* Co2NiAl3 [C2/m]: DFT (LDA) (remark: doubtful: it includes the strain energy of another functional's geometry) formation enthalpy -0.5 eV/atom
* MoFe2ScN [P4/mmm]: DFT-HSE06 formation enthalpy -0.1 eV/atom
* ZnAuZrHf [P4mm]: DFT-PBEsol formation enthalpy -0.4 eV/atom
* Na2RbOCl [P4/mbm]: DFT (LDA) formation enthalpy -1.6 eV/atom
* NbLa2AsO8 [I-4m2]: DFT-HSE06 formation enthalpy -2.9 eV/atom
* Y4Si2N [I4/mmm]: DFT-r2SCAN formation enthalpy -1.1 eV/atom
* Au2SbSn [Pm]: DFT-PBEsol formation enthalpy -0.1 eV/atom
* Ga4NSb2As [I-42m]: DFT-r2SCAN formation enthalpy -0.1 eV/atom
* Mo3Se4Te2 [P-3m1]: rVV10 formation enthalpy -0.2 eV/atom
* Li4Sr3Sn2N6 [C2/m]: LAK (remark: doubtful: it includes the strain energy of another functional's geometry) formation enthalpy -0.5 eV/atom
* dititanium nitride [P-31m]: DFT (LDA) formation enthalpy -1.6 eV/atom; vs observed: Ti2N (P42/mnm): formation enthalpy = -397.4 kJ/mol, or -1.373 eV/atom (handbook value quoted as experimental)
* SnIn2Cu3Au3Pd3 [P-1]: DFT (LDA) (remark: doubtful: it includes the strain energy of another functional's geometry) formation enthalpy -0.3 eV/atom